{"formula": "MgZnAl4O8", "sg": "F-43m", "xc": "MACE-MPA-0+D3(BJ) (machine-learned potential)", "cell volume per atom [A^3/atom]": 9.5}
{"formula": "PdPt2Ni", "sg": "Pmmm", "xc": "MACE-MPA-0 (machine-learned potential)", "cell volume per atom [A^3/atom]": 14.5}
{"formula": "GaAl2", "sg": "C2/m", "xc": "PBEsol", "cell volume per atom [A^3/atom]": 16.7}
{"formula": "Sn3SiC4", "sg": "P-43m", "xc": "r2SCAN", "cell volume per atom [A^3/atom]": 14.4}
{"formula": "In2Ga2AsP3", "sg": "Pm", "xc": "PET-OMat-S (machine-learned potential)", "cell volume per atom [A^3/atom]": 24.3}
{"formula": "Cs4BiNbBr12", "sg": "R-3m", "xc": "MACE-MPA-0 (machine-learned potential)", "cell volume per atom [A^3/atom]": 41.8}
{"formula": "LiAgF2", "sg": "P4/mmm", "xc": "PBE", "cell volume per atom [A^3/atom]": 12.2}
{"formula": "TiTaAlC", "sg": "P-3m1", "xc": "r2SCAN", "cell volume per atom [A^3/atom]": 14.1}
{"formula": "GaVC2", "sg": "R3m", "xc": "MACE-MPA-0 (machine-learned potential)", "cell volume per atom [A^3/atom]": 12.0}
{"formula": "Sb4Se3Te3", "sg": "Cm", "xc": "LDA", "cell volume per atom [A^3/atom]": 28.6}
{"formula": "SnGe2SeTe2", "sg": "P3m1", "xc": "PET-OMAD-S (machine-learned potential)", "cell volume per atom [A^3/atom]": 26.2}
{"formula": "Cd2HfTiO6", "sg": "R3", "xc": "vdW-DF2", "cell volume per atom [A^3/atom]": 13.0}
{"formula": "AgTlTe", "sg": "Pnma", "xc": "MACE-MPA-0 (machine-learned potential)", "cell volume per atom [A^3/atom]": 29.4, "measured": "volume = 27.63 Å³/atom (diffraction)"}
{"formula": "Cd3HgZnTe5", "sg": "Cm", "xc": "PBEsol", "cell volume per atom [A^3/atom]": 32.9}
{"formula": "Bi2Te3", "sg": "R-3m", "xc": "PBE+D3(BJ)", "cell volume per atom [A^3/atom]": 33.6, "measured": "volume = 33.87 Å³/atom (diffraction)"}
{"formula": "Fe2P-type Pd2Ge", "xc": "PET-OMat-S (machine-learned potential)", "cell volume per atom [A^3/atom]": 15.4}